Computed values

At the PBEsol level, a neutral Zn-on-Co antisite in CoPtZn2 [P4/mmm] (32-atom cell) shows an electronic density of states near the Fermi level (within about 0.4 eV) of 0.707 states/eV per atom, a spin polarization near E<sub>F</sub> of -53.46 %, a net μ<sub>spin</sub> per cell of 4.834 Bohr magnetons and a maximum local spin moment of 0.858 Bohr magnetons.

At the r2SCAN level, a neutral Ga vacancy in Hf<sub>2</sub>In<sub>4</sub>Ga [P4/mbm] (28-atom supercell) shows an optical reflectance for 589 nm light of 53.65 %, a 589 nm refractive index of 3.292, an imaginary part of the refractive index at 589 nm of 3.161, a 193 nm refractive index of 0.984 and an imaginary part of the refractive index at 193 nm of 2.549.

According to HSE06, As substituting for N (site 3 of 4) in Sc7AlN8 [P2/m] (1 in 16) (remark: doubtful: it includes the strain energy of another functional's geometry) has a ΔE<sub>sub</sub> of 5.02 eV.

At the HSE06 level, mitrofanovite Pt<sub>3</sub>Te<sub>4</sub> shows an electronic density of states near the Fermi level (within about 0.4 eV) of 0.265 states/eV per atom.

At the HSE06 level, a neutral Cr vacancy (site 1 of 3) in V<sub>3</sub>Cr<sub>5</sub> [Cmmm] (32-atom supercell) shows an electronic density of states near the Fermi level (within about 0.4 eV) of 0.617 states/eV per atom.

According to PBEsol+SOC, CoNi<sub>2</sub> (001) [Immm] (3.7-Å-thick slab) has a magnetic moment per atom of 1.11 μB/atom.

At the MS-PBEl level, a (001) film of LaRuIn4 (about 15 Å thick (on the ordered crystal's own axes), with Sn for the outermost In) shows a vacuum work function of 3.17 eV.

At the HSE06 level, a neutral Ti vacancy in Cr2TiHf2N5 [R-3m] (40-atom cell) (remark: doubtful) shows a net μ<sub>spin</sub> per cell of 22 Bohr magnetons.

At the WC level, BaSI (010) [C2/m] (12.7-Å-thick slab) (remark: doubtful: it includes the strain energy of another functional's geometry) shows an E<sub>surf</sub> of 0.30 J m⁻².

According to PBEsol, an O dopant on a N site in K<sub>3</sub>N [P6<sub>3</sub>/mcm] (sublattice concentration 1/6) has an electronic density of states near the Fermi level (within about 0.4 eV) of 0.783 states/eV per atom.

According to r2SCAN, the (100) surface of SrAu2Al2 [P4/nmm] (8.9 Å film) has an E<sub>surf</sub> of 0.98 J m⁻².

According to r2SCAN, a neutral Zn-on-Ag antisite (site 2 of 3) in Sr<sub>2</sub>Ag<sub>4</sub>Zn<sub>3</sub>In [P-4m2] (30-atom supercell) has an average outward displacement of the defect's nearest neighbors of -0.076 Å and a maximum change in position of a host atom of 0.085 Å.

At the HSEsol level, CaLa<sub>2</sub>ThN<sub>4</sub> (100) [I4/mmm] (7.7-Å-thick slab) shows an electron affinity χ of 1.31 eV.

At the WC level, Ru<sub>5</sub>Co [P-3m1] shows an electronic density of states near the Fermi level (within about 0.4 eV) of 0.922 states/eV per atom, a spin polarization near E<sub>F</sub> of -5.27 % and a maximum local spin moment of 1.254 Bohr magnetons.

At the r2SCAN level, a Sb dopant on a Si site in Gd<sub>2</sub>Si<sub>2</sub>O<sub>7</sub> [C2/m] (sublattice concentration 1/6) (remark: doubtful) shows a theoretical largest E<sub>g</sub> near the Fermi energy of 1.805 eV.

According to PBEsol, a neutral Co vacancy in CdCoC<sub>2</sub>O<sub>6</sub> [R-3] (vs. pure elements, 40 atoms/cell) has a formation energy E<sub>f</sub> of 1.11 eV.

At the PBEsol level, a C dopant on a S site in InS [Pnnm] (25% C doping) shows a theoretical largest E<sub>g</sub> near the Fermi energy of 0.438 eV and a theoretical energy gap between occupied and unoccupied states of 0.438 eV. When undoped InS (β, orthorhombic, Pnnm) is measured, the band gap is 2.07 eV (indirect).

According to PBEsol, ZnGeN<sub>2</sub> [R3m] has a V/N of 11.5 Å³/atom. In the lab, ZnGeN2 (Pna21) shows a volume of 11.40 Å³/atom (diffraction).

At the HSE06 level, PdAuIn [R-3m] shows an electronic density of states near the Fermi level (within about 0.2 eV) of 0.350 states/eV per atom.

At the r²SCAN+rVV10 level, ordered PtSSe<sub>0.5</sub>Te<sub>0.5</sub> [Cm] (remark: doubtful: the average over energy may be far from the value at the Fermi level itself, and can even change the other way) shows an electronic density of states near the Fermi level (within about 0.4 eV) of 0.179 states/eV per atom.

At the r2SCAN level, a neutral Pt-on-Si antisite in Pt<sub>5</sub>PbSi [P4/mmm] (28-atom supercell) shows an average outward displacement of the defect's nearest neighbors of 0.134 Å and a maximum change in position of a host atom of 0.142 Å.

At the SevenNet-l3i5 (machine-learned potential) level, PrPdGa (010) [Pnma] (4.5-Å-thick slab) shows an E<sub>surf</sub> of 0.83 J m⁻².

At the HSE12 level, the (010) surface of Mn2TiS4 [Cm] (8.0 Å film) shows a maximum local spin moment of 4.251 Bohr magnetons.

According to PBEsol, CrRu<sub>2</sub> (010) [Pnma] (8.0-Å-thick slab) has a mean nearest-neighbor separation of 2.387 Å, a film thickness t from the outermost nuclear positions of 6.058 Å and a shortest interatomic distance of 2.335 Å.